{"formula": "O5 Ta2 (010)", "sg": "Cmmm", "case": "19.7 Å film", "xc": "PBEsol", "IP [eV]": 5.66}
{"formula": "O4 Si1 Zr1", "sg": "Cmmm", "xc": "PBE", "cell volume per atom [Å³/atom]": 10.5, "experimental value": "O4 Si1 Zr1 (I41/amd): volume = 10.99 Å³/atom (diffraction)"}